Cd2 Sm1 in Fd-3m by DFT (PBE) => mean atomic volume 25 Å³/atom [experimental value: Cd2 Sm1 (P-3m1): volume = 24.75 Å³/atom (diffraction)]